orthorhombic ordered Hg<sub>0.5</sub>Cd<sub>0.5</sub>Se<sub>0.25</sub>Te<sub>0.75</sub> [Amm2, orthorhombic] by DFT-PBEsol => volume 32.8 Å³/atom
hexagonal SnZr<sub>4</sub>C<sub>2</sub>Se [P-6m2, hexagonal] by MS1 => volume 17.2 Å³/atom
monoclinic RhInLi<sub>2</sub>O<sub>4</sub> [P2/m, monoclinic] by DFT-HSE06 => volume 10.0 Å³/atom
orthorhombic HfCuYS<sub>4</sub> [Imma, orthorhombic] by DFT-r2SCAN => volume 21.5 Å³/atom
L11 CuPt, under 9 GPa by rev-vdW-DF2 => volume 13.4 Å³/atom
monoclinic ordered Mg<sub>0.75</sub>Zn<sub>0.25</sub>O [C2/m, monoclinic], -0.8% (010) biaxial strain by DFT-r2SCAN => volume 9.3 Å³/atom
tetragonal Pb<sub>3</sub>BaO<sub>4</sub> [I4mm, tetragonal] by DFT-HSE06 => volume 22.7 Å³/atom
monoclinic Pb<sub>2</sub>O<sub>3</sub> [P2<sub>1</sub>/c, monoclinic], under 12 GPa by SevenNet-0 (machine-learned potential) => volume 14.2 Å³/atom [measured: Pb2O3 (P21/c) at ambient pressure: volume = 15.28 Å³/atom (diffraction)]
cubic ordered CsSr<sub>0.5</sub>Ca<sub>0.5</sub>I<sub>3</sub> [Fm-3m, cubic] by PET-MAD-S 1.6 (machine-learned potential) => volume 49.7 Å³/atom
theta-Al2Cu [I4/mcm] by AM05 => volume 14.4 Å³/atom [measured: volume = 14.96 Å³/atom (diffraction)]
A-type La<sub>2</sub>O<sub>3</sub>, under uniaxial strain of +0.75% in the [1-100] direction by r²SCAN0 => volume 16.2 Å³/atom [measured: unstrained La2O3 (Ia-3): volume = 18.62 Å³/atom (diffraction)]
rhombohedral IrTi<sub>3</sub>TaHf [R3m, rhombohedral] by MACE-MPA-0 (machine-learned potential) => volume 17.4 Å³/atom